Calculated properties

crystal & symmetry & case & expt. & functional & remark & result \\
\hline
Pt$_5$V & No. 65 & - & - & WC & - & D(E) averaged from about 0.2 eV below to about 0.2 eV above E$_F$ 1.152 states/eV per atom; spin polarization near the Fermi level 21.94 %; largest local magnetic moment (spin contribution) 0.655 μB \\
MnMoTa$_8$ & No. 2 & under an applied pressure of 10 GPa & - & rev-vdW-DF2 & - & D(E) averaged from about 0.2 eV below to about 0.2 eV above E$_F$ 0.872 states/eV per atom \\
Mg6AgGa & I4/mmm & - & - & HSEsol & - & D(E) averaged from about 0.2 eV below to about 0.2 eV above E$_F$ 0.305 states/eV per atom \\
Au$_2$In$_2$MgSr & No. 164 & - & - & r2SCAN & - & D(E) averaged from about 0.2 eV below to about 0.2 eV above E$_F$ 0.354 states/eV per atom \\
MoRu$_3$Si$_2$ & No. 123 & - & - & HSE06 & - & D(E) averaged from about 0.2 eV below to about 0.2 eV above E$_F$ 0.271 states/eV per atom \\
NiAs-type SnCu & P63/mmc & -1% biaxial strain in the (0001) plane & - & r2SCAN & - & D(E) averaged from about 0.2 eV below to about 0.2 eV above E$_F$ 0.315 states/eV per atom; Fermi-surface average of v$_F$ 11.87 10⁵ m/s; strain energy 1.997 meV per atom; average in-plane stress (tensile positive) -1.698 GPa \\
barium (Ba) & No. 229 & ε$_{biax}$ = +3% in the (001) plane & - & HSEsol & - & D(E) averaged from about 0.2 eV below to about 0.2 eV above E$_F$ 1.088 states/eV per atom; Fermi-surface average of v$_F$ 4.157 10⁵ m/s; strain energy 4.307 meV per atom; average in-plane stress (tensile positive) 0.350 GPa \\
Rh5Ir & P4/mmm & - & - & r2SCAN & - & D(E) averaged from about 0.2 eV below to about 0.2 eV above E$_F$ 1.165 states/eV per atom; directionally averaged bare plasma frequency 9.228 eV; intraband plasma energy for polarisation parallel to the basal plane 9.437 eV; c-axis Drude plasma frequency 8.797 eV; ρ × λ (directional average) 3.800 10⁻¹⁶ Ω m²; in-plane ρλ product 3.619 10⁻¹⁶ Ω m² \\
Ta5Mn & P4/mmm & - & - & r2SCAN+rVV10 & - & D(E) averaged from about 0.2 eV below to about 0.2 eV above E$_F$ 0.816 states/eV per atom \\
SiTi$_3$Zn$_2$ & No. 123 & - & - & HSEsol & - & D(E) averaged from about 0.2 eV below to about 0.2 eV above E$_F$ 0.552 states/eV per atom \\
Ag$_2$MgPt$_3$ & No. 164 & - & - & WC & - & D(E) averaged from about 0.2 eV below to about 0.2 eV above E$_F$ 0.277 states/eV per atom \\
Au$_3$Sb & No. 139 & - & - & r2SCAN+rVV10 & - & D(E) averaged from about 0.2 eV below to about 0.2 eV above E$_F$ 0.366 states/eV per atom; Fermi-surface average of v$_F$ 8.401 10⁵ m/s \\
AlAu$_2$ & No. 189 & - & - & r2SCAN & - & D(E) averaged from about 0.2 eV below to about 0.2 eV above E$_F$ 0.320 states/eV per atom \\
ZrNi6Al & P4/mmm & -1.5% biaxial strain in the (110) plane & - & LDA & - & D(E) averaged from about 0.2 eV below to about 0.2 eV above E$_F$ 0.716 states/eV per atom \\
ZnZr$_5$ & No. 123 & - & - & HISS & - & D(E) averaged from about 0.2 eV below to about 0.2 eV above E$_F$ 0.948 states/eV per atom \\
MoRu3Al2 & P4/mmm & - & - & AM05 & - & D(E) averaged from about 0.2 eV below to about 0.2 eV above E$_F$ 0.654 states/eV per atom \\
AgCu$_3$ & No. 65 & - & - & LDA & - & D(E) averaged from about 0.2 eV below to about 0.2 eV above E$_F$ 0.284 states/eV per atom; Fermi-surface average of v$_F$ 9.940 10⁵ m/s \\
ZrNi2Si2 & I4/mmm & - & - & HSEsol & - & D(E) averaged from about 0.2 eV below to about 0.2 eV above E$_F$ 0.355 states/eV per atom \\
BaCa$_2$Mg & No. 225 & - & - & rev-vdW-DF2 & - & D(E) averaged from about 0.2 eV below to about 0.2 eV above E$_F$ 0.768 states/eV per atom \\
LaZnAl & Imm2 & +2% biaxial strain in the (001) plane & - & r2SCAN & - & D(E) averaged from about 0.2 eV below to about 0.2 eV above E$_F$ 0.375 states/eV per atom; strain energy 6.375 meV per atom; average in-plane stress (tensile positive) 2.230 GPa \\
costibite cobalt antimony sulfide & No. 31 & - & - & LDA & - & D(E) averaged from about 0.2 eV below to about 0.2 eV above E$_F$ 0.185 states/eV per atom \\
Sc2CuGa3 & P3m1 & - & - & r2SCAN+rVV10 & - & D(E) averaged from about 0.2 eV below to about 0.2 eV above E$_F$ 0.199 states/eV per atom \\
AsCuMn & No. 129 & (001) plane strained biaxially by -3%, remaining dimensions unchanged & AsCuMn (tetragonal Cu2Sb type, P4/nmm): ordered moment 3.6 μB (film, for Mn, 300 K, neutron diffraction) & r2SCAN & not the ground state; doubtful: it relaxed to a cell whose proportions differ from the given one's by over 8% & D(E) averaged from about 0.2 eV below to about 0.2 eV above E$_F$ 0.429 states/eV per atom; spin polarization near the Fermi level -26.55 %; largest local magnetic moment (spin contribution) 4.028 μB; strain energy 16.08 meV per atom; average in-plane stress (tensile positive) -5.727 GPa \\
In$_2$Pt & No. 225 & ε$_{biax}$ = +1.2% in the (111) plane & - & HSE06 & - & D(E) averaged from about 0.2 eV below to about 0.2 eV above E$_F$ 0.334 states/eV per atom; Fermi-surface average of v$_F$ 13.03 10⁵ m/s; strain energy 3.184 meV per atom; average in-plane stress (tensile positive) 2.009 GPa \\